Simulation summary

PBEsol predicts that the (100) ordered SrS0.2Se0.8 surface in I4/mmm (8.7 Å thick film) has a theoretical smallest direct gap of 1.976 eV.
sX-LDA gives the (001) surface of Li2TeS3 in P21/c (11.5 Å film) a theoretical smallest direct gap of 1.369 eV. In experiments on bulk Li2TeS3 (P21/c), the optical gap is 1.95 eV (at an unstated temperature, from the optical absorption spectrum).
PBEsol gives the (11-20) As1 Ca1 La1 Se1 surface in R3m (6.4 Å thick film) a theoretical smallest direct gap of 0.301 eV.
vdW-DF2 gives the (11-20) rhombohedral BaBiO3 surface (9.3 Å thick film) a theoretical smallest direct gap of 1.289 eV.
rVV10 predicts that an ultrathin sheet of ordered GaSe0.5S0.5 in Pmn2_1 (2-layer stack) has a theoretical smallest direct gap of 1.417 eV.
HSE06 gives the (100) Pb5 S1 Se3 Te1 surface in I4mm (8.7 Å thick film) a theoretical smallest direct gap of 1.584 eV.
HSE06 gives the (010) surface of CsAsH in C2/m (11.3 Å film) a theoretical smallest direct gap of 0.898 eV.
mBEEF gives Ge1 Hg1 Rb2 Se4 in I-4 a theoretical smallest direct gap of 1.547 eV.
LDA gives the (001) wolframite InTaO4 surface in P2/c (7.8 Å thick film) a theoretical smallest direct gap of 2.577 eV.
HSE06 predicts that the (010) Al6 As5 P1 surface in Cm (18.0 Å thick film) has a theoretical smallest direct gap of 2.169 eV.
r2SCAN gives the (100) stannite-type Cu2HgSiTe4 surface (15.2 Å thick film) (remark: doubtful: the gap is so narrow that the bands may be crossed or inverted) a theoretical smallest direct gap of 0.289 eV.
r2SCAN predicts that a (010) slab of barium copper bismuth telluride BaCuBiTe3 in P2_1/m (4.4 Å thick film) has a theoretical smallest direct gap of 1.396 eV.
HSE06 gives Ag2 Cd1 S3 Si1 Te1 in Cm a theoretical smallest direct gap of 1.743 eV and a hole mass (harmonic mean over directions) of 0.788 m_e.
GW (G0W0@r²SCAN) predicts that a sheet of Na2HfI6 in R-3 (2 layers) has a theoretical smallest direct gap of 4.805 eV.
rVV10 gives ScAgP2Se6 in P-31c a theoretical smallest direct gap of 1.491 eV.
HSE12s predicts that the potassium sodium scandium fluoride K2NaScF6 in I4/m has a theoretical smallest direct gap of 9.702 eV.
HSE06 predicts that the (100) ordered CdS0.2Se0.8 surface in I-4m2 (6.4 Å thick film) has a theoretical smallest direct gap of 2.329 eV.
HSE06 gives Cd1 Pb2 S1 Se2 in I4mm a theoretical smallest direct gap of 1.330 eV.
HISS gives an ultrathin sheet of Br2 S2 Zr1 in P-1 (4-layer stack) (remark: doubtful: the cell may not be fully relaxed) a theoretical smallest direct gap of 2.739 eV and a hole mass (harmonic mean over directions) of 2.401 m_e.
HSE06@PBE gives the (11-20) surface of AgF2H in R-3m (7.4 Å film) a theoretical smallest direct gap of 3.967 eV.
HSE06+D3 predicts that an ultrathin sheet of lithium hafnium bromide Li2HfBr6 in P-31m (2-layer stack) has a theoretical smallest direct gap of 4.613 eV.
r2SCAN gives the (11-20) Bi1 Ge1 Na1 Te3 surface in P3m1 (4.3 Å thick film) a theoretical smallest direct gap of 1.626 eV.
HISS gives a (100) slab of cadmium mercury zinc selenide CdHg2Zn2Se5 in I-4m2 (4.2 Å thick film) a theoretical smallest direct gap of 2.617 eV.
TASK gives a (100) slab of cesium gallium bromide CsGaBr4 in Pnma (12.2 Å thick film) a theoretical smallest direct gap of 5.117 eV.
HSE12 predicts that the (010) surface of Bi4SeTe5 in C2/m (6.5 Å film) (remark: doubtful: the gap is so narrow that the bands may be crossed or inverted) has a theoretical smallest direct gap of 0.433 eV.
HSE06 predicts that the (010) surface of InAl3AsSb3 in Cm (6.5 Å film) has a theoretical smallest direct gap of 0.760 eV.
r2SCAN predicts that the potassium rhodium selenide KRhSe2 in P-3m1 has a theoretical smallest direct gap of 1.291 eV.
HISS gives the (010) surface of InGaB2As4 in P1 (9.2 Å film) a theoretical smallest direct gap of 1.531 eV.
HSE12s+SOC gives an ultrathin sheet of calcium mercury bromide Ca2HgBr6 in C2/m (4-layer stack) a theoretical smallest direct gap of 3.165 eV.
HSEsol+SOC gives the (010) Ba1 I1 S1 surface in C2/m (6.4 Å thick film) a theoretical smallest direct gap of 3.196 eV.
HSE06 gives the (11-20) surface of Ga3Al2P3Sb2 in R3m (8.1 Å film) a theoretical smallest direct gap of 1.889 eV.
r²SCAN+SOC predicts that the (100) Cl1 La1 Se1 surface in Pnma (11.3 Å thick film) has a theoretical smallest direct gap of 1.759 eV.